| crystal | space group | case | method | remark | result | experiment |
|---|---|---|---|---|---|---|
| Zr₂HfPb₃O₉ | No. 65 | - | GGA-PBEsol | - | calculated minimum direct band gap 2.376 eV | - |
| YAl2N3 | Cmc21 | -1% uniaxial strain along [010] | HSE06@PBE | - | calculated minimum direct band gap 3.791 eV | - |
| SnZnSe2 | I4/mcm | - | GGA-PBE | - | volume per atom 23.0 Å^3/atom | - |
| CuCo | No. 166 | - | EAM (force field) | without LO-TO splitting | highest phonon wavenumber at q = 0 (without LO–TO splitting) 300 cm^-1 | - |
| B27 TiSi | - | ε_[010] = -0.8%, uniaxial | r²SCAN | - | volume per atom 14.7 Å^3/atom | - |
| MgGePBi | No. 160 | ε_[1-100] = -1.6%, uniaxial | PBE+D3(BJ) | doubtful | electronic DOS in a window of about ±0.2 eV centered on the Fermi energy 0.352 states/eV per atom | - |
| ZnTe | No. 186 | - | WC | - | volume per atom 28.0 Å^3/atom | ZnTe (F-43m): volume = 28.08 Å³/atom (diffraction) |
| NbTiBa₂S₆ | No. 164 | - | GGA-PBEsol | - | volume per atom 22.2 Å^3/atom | - |
| cinnabar (HgS) | No. 154 | (0001) plane strained biaxially by -1% | DFT-LDA | - | volume per atom 21.5 Å^3/atom | unstrained HgS (P3221): volume = 23.55 Å³/atom (diffraction) |
| Sb₂Te₃ | - | isolated sheet, biaxially strained in plane by +0.5% | GGA-PBE | - | ionization energy 5.03 eV | - |
| CsI | Fm-3m | - | GGA-PBEsol | - | a 7.644 Å; mass per unit volume 3.863 g cm⁻³; avg. NN distance r_NN 3.822 Å; min. Cs–1NN distance 3.822 Å; maximum first-shell bond length around cesium 3.822 Å | a = 7.66 Å (β, rock-salt); CsI (Pm-3m): density = 4.51 g/cm³ (298 K, unactivated) |
| TaInSe₄ | No. 10 | - | PBE+D3(BJ) | - | mass per unit volume 7.025 g cm⁻³; avg. NN distance r_NN 2.617 Å; a 5.875 Å; b lattice parameter 3.651 Å; cell length c 6.740 Å; angle β between the conventional lattice vectors a and c 90.56 degrees | - |
| MnTlCs₂F₆ | No. 225 | - | MS2 | - | total magnetic moment per atom 0.40 Bohr magnetons per atom | - |
| Ti₃Zr₂HfN₆ | No. 156 | (11-20) plane strained biaxially by -0.5% | GGA-PBE | - | volume per atom 10.7 Å^3/atom | - |
| WHfO₅ | No. 31 | (010) plane strained biaxially by +1% | GGA-PBE | - | electron effective mass 0.73 m_e | - |
| ZrSSe | No. 156 | - | optB88-vdW | - | volume per atom 24.4 Å^3/atom | - |
| AgCo₃ | No. 187 | - | PET-OMat-S (machine-learned potential) | - | enthalpy of formation 0.25 eV per atom | - |
| wurtzite GaAs | P63mc | - | r²SCAN | - | volume per atom 22.8 Å^3/atom | GaAs (F-43m): volume = 22.59 Å³/atom (diffraction) |
| Ti₂HfC₃ | No. 12 | ε_[100] = +1%, uniaxial | GGA-PBE | - | a 10.53 Å; b lattice parameter 3.147 Å; cell length c 8.910 Å; mass per unit volume 7.728 g cm⁻³; avg. NN distance r_NN 2.191 Å; min. Ti–1NN distance 2.150 Å | - |
| InAl3P2As2 | Fmm2 | - | PBEsol+D3(BJ) | doubtful: it includes the strain energy of another functional's geometry | enthalpy of formation -0.36 eV per atom | - |
| PdIn | Pm-3m | - | GGA-PBE | - | volume per atom 18.1 Å^3/atom | - |
| cubic TaKO₃ | - | -3% biaxial (001) strain at constant perpendicular cell length | GGA-PBE | - | strain energy E_s 41.28 meV/atom; average in-plane stress (tensile positive) -17.86 GPa | - |
| NbBiC₂ | No. 186 | - | rev-vdW-DF2 | - | calculated energy gap 0.00 eV | - |
| cubic HfPbO₃ | No. 221 | - | PET-MAD-S 1.6 (machine-learned potential) | without LO-TO splitting | highest phonon wavenumber at q = 0 (without LO–TO splitting) 573 cm^-1 | - |
| PtSnTe₄ | No. 164 | - | GGA-PBEsol | - | electronic DOS in a window of about ±0.2 eV centered on the Fermi energy 0.516 states/eV per atom | - |
| Pt3NiAl4 | R3 | - | GGA-PBEsol | - | enthalpy of formation -0.93 eV per atom | - |
| Cs₂Ge₂Cl₃I₃ | No. 115 | lattice fixed to that of Cs₂Sn₂Cl₃I₃ | HSE06@PBE | - | calculated energy gap 1.51 eV | - |
| Al2NP | R3m | - | PET-OMat-S+D3(BJ) (machine-learned potential) | - | volume per atom 14.8 Å^3/atom | - |
| Pb2ZrSnO6 | P4mm | - | MACE-MPA-0 (machine-learned potential) | - | volume per atom 14.8 Å^3/atom | - |
| AlGa₂InP₄ | No. 115 | ε_[001] = +3%, uniaxial | GW (G₀W₀@PBEsol) | - | calculated energy gap 1.93 eV | - |
| Sn₄Cu₂AuCo | No. 156 | ε_[11-20] = -1%, uniaxial | GGA-PBEsol | - | electronic DOS in a window of about ±0.2 eV centered on the Fermi energy 0.406 states/eV per atom; strain energy E_s 0.420 meV/atom; uniaxial stress (+ tensile, − compressive) -0.867 GPa | - |
| YAl3O6 | R3 | - | GGA-PBEsol | - | mass per unit volume 4.564 g cm⁻³; avg. NN distance r_NN 1.911 Å; a 5.035 Å; cell length c 13.22 Å; mean distance between the yttrium site and the 6 closest atoms 2.288 Å | - |